Calculated properties

| compound | space group | case | functional | remark | result | experimental value |
|---|---|---|---|---|---|---|
| Mo2Ag2CoAl3 | P4mm | - | WC | - | net moment 0.3 μB per atom | - |
| GaInCu4Zr10 | #65 | P = 5 GPa | r²SCAN | - | lattice constant a 6.039 Å; lattice constant b 16.23 Å; lattice constant c 6.037 Å; density 7.585 g/cm³; mean distance to the nearest neighbour 2.847 Å; shortest distance from Ga to its first shell of neighbours 3.018 Å | - |
| TaZrHfS6 | - | 2D form, in-plane εxx = εyy = -1.2% | GGA-PBEsol | - | calculated band gap 0.0 eV | - |
| SnV12As3 | #202 | - | PET-MAD-S 1.6 (machine-learned potential) | - | energy of formation -0.4 eV per atom | - |
| C11H20N2O3 | #1 | - | r2SCAN+D3(BJ) | - | calculated smallest direct gap 5.299 eV | - |
| Au2InSb | #2 | - | MACE-MPA-0 (machine-learned potential) | - | transverse speed of sound in a polycrystal 1.118 km/s; elastic Debye temperature 132.9 K | - |
| Sc2Y2O | #123 | - | r²SCAN | - | lattice constant a 5.087 Å; lattice constant c 4.242 Å; density 4.292 g/cm³; mean distance to the nearest neighbour 2.528 Å; shortest distance from O to its first shell of neighbours 2.121 Å; longest distance from O to its first shell of neighbours 2.121 Å | - |
| BF2 | P21/c | at 2 GPa | rev-vdW-DF2 | - | volume 12 Å³ per atom | BF2 (P21/c) at ambient pressure: volume = 14.07 Å³/atom (diffraction) |
| RuHfGe | #62 | - | SevenNet-l3i5 (machine-learned potential) | - | volume 17 Å³ per atom | - |
| In3Al2PSb4 | C2 | +3% biaxial strain in the (001) plane, other dimensions held | GGA-PBEsol | - | mean in-plane stress, positive in tension 3.194 GPa | - |
| FeHf5 | #12 | - | r²SCAN | - | volume 20 Å³ per atom | - |
| ordered TiI2.5Br0.5 | #8 | - | r²SCAN | doubtful: it includes the strain energy of another functional's geometry | energy of formation -1.2 eV per atom | - |
| AlV3Mn2S8 | #166 | - | PET-OMat-S (machine-learned potential) | without LO-TO splitting | top optical phonon 360 cm⁻¹ | - |
| AlO | Imm2 | -1% biaxial strain in the (010) plane | HSE | - | calculated smallest direct gap 3.260 eV; hole mass (harmonic mean over directions) 1.256 m_e; energy relative to the unstrained cell 2.582 meV/atom; mean in-plane stress, positive in tension -2.699 GPa | - |
| PtMgSi | #62 | - | MS2 | - | calculated band gap 0.0 eV | PtMgSi (phase not stated): band gap = 0 eV (a metal, no gap) |
| CaTl2Bi2 | I4/mmm | - | GGA-PBEsol | - | density of states within about 0.2 eV of the Fermi level 0.508 states/eV per atom; energy relative to the P63/mmc structure -50.91 meV/atom | - |
| Ru2PtTi | #11 | - | r2SCAN+rVV10 | - | volume 14 Å³ per atom | - |
| Ti4N3O | #65 | keeping the Ti4C3O lattice | PBEsol+DMFT | - | largest lasting moment of a d shell in the paramagnet 0.102 μB; largest instantaneous moment of a d shell 1.450 μB; mass enhancement of the quasiparticles 1.230 | - |
| ZnPb3Se3Te | #6 | - | GW (G₀W₀@PBEsol) | - | calculated smallest direct gap 1.648 eV | - |
| Al6Ag6WMoTi2 | #69 | uniaxial strain ∥ [010]: +2.4% | PET-OMAD-S (machine-learned potential) | doubtful: it relaxed to a cell whose proportions differ from the given one's by over 8% | volume 16 Å³ per atom | - |
| SrMoO3 | Imma | +4.5% shear strain between [100] and [001] | rev-vdW-DF2 | doubtful | density of states within about 0.2 eV of the Fermi level 0.410 states/eV per atom | - |
| Fe2Mn5 | Immm | - | GGA-PBEsol | doubtful | net moment 0.1 μB per atom | - |
| AlTa4Ge | #97 | - | DFT-LDA | - | energy of formation -0.3 eV per atom | - |
| Cd4Se2STe | #121 | - | PET-OMat-S (machine-learned potential) | - | bulk modulus 44 GPa | - |
| TaW3B4 | #38 | under biaxial strain of +2% in the (100) plane | GGA-PBEsol | - | volume 11 Å³ per atom | - |
| RhBaAsO6 | #163 | - | r²SCAN | - | volume 14 Å³ per atom | - |
| silicon diselenide | #20 | - | HSE | doubtful | mean electron mass 1.00 electron masses | - |
| CuPdCo4 | #174 | uniaxial strain ∥ [11-20]: +1.6% | GGA-PBEsol | - | mean transverse strain -0.513 % | - |
| ordered Mg0.5Cd0.5Se | #123 | - | r²SCAN | - | volume 22 Å³ per atom | - |
| TiRu2HfN2 | #6 | keeping the HfZr2TiN2 lattice | WC | - | density of states within about 0.2 eV of the Fermi level 0.371 states/eV per atom | - |
| Mo7W5 | #10 | under biaxial strain of +1% in the (001) plane | r²SCAN | doubtful | density of states within about 0.4 eV of the Fermi level 0.502 states/eV per atom | - |
| MgIrRuNiC | Pmmm | - | DFT-LDA | - | energy of formation -0.1 eV per atom | - |